Calculated properties

[HSE06@PBE] 3C-SiC (space group F-43m): computed energy gap = 2.27 eV [expt.: band gap = 2.3 eV (3C, indirect)]
[LDA] CdPb3Cu2O6 (space group P4mm), on the lattice of CdSn3Cu2O6: magnetic moment per atom = 0.00 μ_B/atom
[PET-OMat-S (machine-learned potential)] TaW2CN2 (space group Amm2, No. 38): heat of formation = -0.45 eV per atom
[HSE06] tungsten trisulphide (WS3) (space group P4/ncc, No. 130): computed energy gap = 1.50 eV
[vdW-DF-C09] Y2Al5BN8 (space group P3m1, No. 156), pressurized to 9 GPa: mh* (harmonic average over directions) = 0.794 m₀
[PBEsol] zinc-blende aluminium nitride, ε_biax = +0.75% in the (111) plane: average volume per atom = 10.6 Å^3/atom [expt.: unstrained AlN (P63mc): volume = 10.43 Å³/atom (diffraction)]
[PBEsol] rock-salt ScS (space group Fm-3m), +3% biaxial strain in the (111) plane: electronic DOS in a window of about ±0.2 eV centered on the Fermi energy = 0.505 states/eV per atom, mean carrier speed at the Fermi energy = 7.309 10⁵ m/s, strain energy Es = 13.37 meV per atom, average in-plane stress (tensile positive) = 4.328 GPa
[MACE-MPA-0 (machine-learned potential)] InGa2Al3Sb6 (space group Pm, No. 6): heat of formation = -0.15 eV per atom
[PBEsol] Cu2ScAl3O8 (space group R-3m, No. 166): theoretical density = 4.533 g/cm³, average nearest-neighbor distance = 1.934 angstrom, a = 5.713 angstrom, c = 14.81 angstrom, ⟨d⟩ from the Cu site to its 4 NNs = 1.978 angstrom
[PBE] HfTi4N5 (space group I4/m), -0.8% uniaxial strain along [100]: c = 4.334 angstrom, theoretical density = 7.281 g/cm³, average nearest-neighbor distance = 2.108 angstrom, distance from nitrogen to the closest atom in its first coordination shell = 2.087 angstrom, longest N bond length in the first coordination shell = 2.191 angstrom, mean transverse normal strain = 0.163 %
[r2SCAN] ordered InSb0.5As0.5 (space group P-4m2, No. 115), pressurized to 6 GPa (remark: doubtful: the gap is so narrow that the bands may be crossed or inverted): computed direct gap Eg,dir = 0.136 eV [expt.: InSb0.5As0.5 (alloy, zinc blende, F-43m): band gap = 0.11 eV (film, 5 K, magneto-infrared transmission)]
[PET-OMat-S (machine-learned potential)] Mn2FeCuSb2 (space group R3m, No. 160): elastic stiffness constant C44 = 39.80 GPa, Poisson's ratio (Voigt–Reuss–Hill average) = 0.306, polycrystalline longitudinal elastic wave velocity vl = 4.405 km s⁻¹, isotropic aggregate VS = 2.328 km s⁻¹, Debye temperature from elastic constants = 297.1 K
[PBEsol] hexagonal Ni2In: heat of formation = -0.05 eV per atom
[PBE+D3(BJ)] Al4TeSe2S (space group P3m1): theoretical density = 3.525 g/cm³, average nearest-neighbor distance = 2.472 angstrom, a = 3.771 angstrom, ⟨d⟩ from the Al site to its 4 NNs = 2.498 angstrom
[r2SCAN] LiBaAs (space group P-6m2): average volume per atom = 27.4 Å^3/atom
[WC] kyawthuite (BiSbO4) (space group C2/c): computed direct gap Eg,dir = 2.787 eV
[PBEsol] Ga2NP (space group Cm, No. 8), uniaxial strain ε = +0.5% along [001]: a = 12.91 angstrom, unit-cell parameter b = 3.513 angstrom, c = 6.111 angstrom, theoretical density = 4.968 g/cm³, average nearest-neighbor distance = 2.074 angstrom, distance from phosphorus to the closest atom in its first coordination shell = 2.251 angstrom
[rev-vdW-DF2] WReSe4 (space group P-6m2, No. 187): electronic DOS in a window of about ±0.2 eV centered on the Fermi energy = 0.581 states/eV per atom, degree of spin polarisation around EF = 12.69 %, largest on-site spin moment = 0.362 Bohr magnetons
[PBEsol] In2NP (space group Pmc21), +1% uniaxial strain along [100] (remark: without LO-TO splitting): highest optical phonon frequency at Γ = 512 cm-1
[PBE] Pb2TiHfO6 (space group P4/mmm, No. 123): mh* (harmonic average over directions) = 0.467 m₀
[PET-OMAD-S (machine-learned potential)] WMoS6 (space group P4/mmm): bulk modulus = 95 GPa
[HSEsol] ordered W0.25Mo0.75Te2 (space group Imm2, No. 44), pressurized to 1.5 GPa: computed direct gap Eg,dir = 1.315 eV
[PBEsol] lanthanum copper oxysulfide (LaCuOS) (space group P4/nmm, No. 129), ε_biax = -2% in the (001) plane: lattice strain perpendicular to the (001) planes = 2.196 %
[PBEsol] Co2FeAl (space group Cmmm, No. 65): theoretical density = 7.469 g/cm³, average nearest-neighbor distance = 2.423 angstrom, a = 5.604 angstrom, unit-cell parameter b = 11.26 angstrom, c = 2.829 angstrom, smallest separation between any cobalt atom and another atom = 2.411 angstrom